Calculated properties

r2SCAN+rVV10 gives trigonal PtZrSe$_{4}$ [P$\bar{3}$m1] a calculated density of 6.90 g/cm^3, an energy above the convex hull of competing phases of 11 meV per atom and a cohesive energy of 4.81 eV atom⁻¹. DFT-r2SCAN gives tetragonal Na$_{3}$SrNiGe [P4/nmm] a calculated bandgap of 0.0 eV. r2SCAN+rVV10 gives orthorhombic Pb$_{2}$SiSe$_{4}$ [Pnma] a calculated bandgap of 1.5 eV. DFT-r2SCAN predicts that hexagonal platinum monogermanide (PtGe) [P6$_{3}$/mmc] has a formation energy per atom of -0.4 eV atom⁻¹. When PtGe (Pnma) is measured, the formation enthalpy is -90.79 kJ/mol (direct synthesis calorimetry). an independent-particle absorption spectrum (r2SCAN+rVV10, shifted to HSE06's gap) gives monoclinic AsSeI [P2$_{1}$/c] a photovoltaic efficiency limit for an absorber thickness of 100 nm of 13.9 %, a Δn(589 nm) of 1.124, a refractive index n (λ = 589 nm) of 3.67 and a calculated blueshift of the optical absorption onset from the electronic band gap of 0.10 eV. phonons alone in r2SCAN, at 300 K predicts that tetragonal La$_{4}$PSe$_{3}$ [I4/mmm] has an electron MFP at 300 K from r²SCAN of 8.5 nm. DFT-r2SCAN gives trigonal NiAlSi$_{2}$ [P3m1] a cell volume per atom of 15 Å³ per atom. r2SCAN+rVV10 gives cubic K$_{2}$Sn$_{2}$O$_{3}$ a magnetic moment of 0.0 μ_B/atom. r2SCAN+rVV10 predicts that orthorhombic Si(NH$_{2}$)F$_{3}$ [C222$_{1}$] has a magnetic moment of 0.0 μ_B/atom. linear response in PBEsol predicts that rhombohedral TiVC$_{2}$ [R$\bar{3}$m] has a λ$_{ep}$ of 0.49. DFT-r2SCAN predicts that orthorhombic LiBaPbSn [Cmcm] has a magnetic moment of 0.0 μ_B/atom. DFT-r2SCAN predicts that monoclinic Sr$_{2}$(BO$_{3}$)(IO$_{3}$) [Pm] has a formation energy per atom of -2.1 eV atom⁻¹. r2SCAN+rVV10 predicts that Na2BaSbH [P4/mbm] has a magnetic moment of 0.0 μ_B/atom. DFT-r2SCAN gives tetragonal Ba$_{3}$In$_{2}$O$_{6}$ [I4/mmm] a calculated density of 6.41 g/cm^3, an energy above the convex hull of competing phases of -16 meV per atom and a cohesive energy of 4.95 eV atom⁻¹. r2SCAN with spin-orbit coupling predicts that trigonal Nb$_{3}$TeI$_{7}$ [P3m1] has a r2SCAN spin splitting at the conduction band minimum of 1 meV, a VB-edge spin splitting Δ$_{v}$ from r2SCAN of 10 meV, a CBM k-linear spin-splitting strength (r2SCAN+SOC) of 0.05 eV Å, a r²SCAN linear spin-splitting constant α$_{VBM}$ of 0.13 eV Å and a valley splitting at the valence band maximum (r2SCAN) of 0.000 meV. DFT-r2SCAN gives hexagonal YAg$_{5}$ [P6/mmm] a magnetic moment of 0.0 μ_B/atom. DFT-HSE06 gives orthorhombic tungsten trioxide (WO$_{3}$) [Cmcm] a calculated minimum vertical gap between the valence and conduction bands of 2.88 eV. When WO3 (P21/c) is measured, the smallest direct gap is 3.5 eV (direct optical gap, photoelectrochemical). DFT-r2SCAN gives rhombohedral Sc$_{2}$SnP [R$\bar{3}$m] a cell volume per atom of 22 Å³ per atom. DFT-HSE06 gives monoclinic potassium germanium chloride (KGeCl$_{3}$) [P2$_{1}$/m] a calculated bandgap of 4.5 eV. DFT-HSE06 predicts that Tl3V5O14 [P31m] has a calculated minimum vertical gap between the valence and conduction bands of 2.94 eV and a calculated SOC-corrected band gap of 2.90 eV. DFT-r2SCAN predicts that cubic IrSI [F$\bar{4}$3m] has a calculated density of 7.48 g/cm^3, an energy above the convex hull of competing phases of 61 meV per atom and a cohesive energy of 4.10 eV atom⁻¹. r2SCAN+rVV10 predicts that rhombohedral PbHfBr$_{6}$ [R$\bar{3}$] has a calculated density of 5.63 g/cm^3, an energy above the convex hull of competing phases of 22 meV per atom and a cohesive energy of 3.69 eV atom⁻¹. DFT-r2SCAN gives Ca2WO5 [P21/c] a cell volume per atom of 12 Å³ per atom. Boltzmann equation in r2SCAN predicts that monoclinic ordered Ba$_{0.5}$Ca$_{0.5}$Nb$_{2}$O$_{4}$ [P2$_{1}$/m] (temperature: 300) has a r2SCAN BTE lattice thermal conductivity at 300 K, averaged over x, y and z of 17.47 W/mK, a lattice thermal conductivity along the least conductive direction at 300 K (r2SCAN) of 4.38 W/mK, a κ$_{L}$,max/κ$_{L}$,min (r2SCAN, 300 K) of 5.6, a r2SCAN average phonon linewidth-to-frequency ratio at 300 K of 0.6 % and a relative coherence contribution to the lattice thermal conductivity at 300 K (BTE, r2SCAN) of 3 %.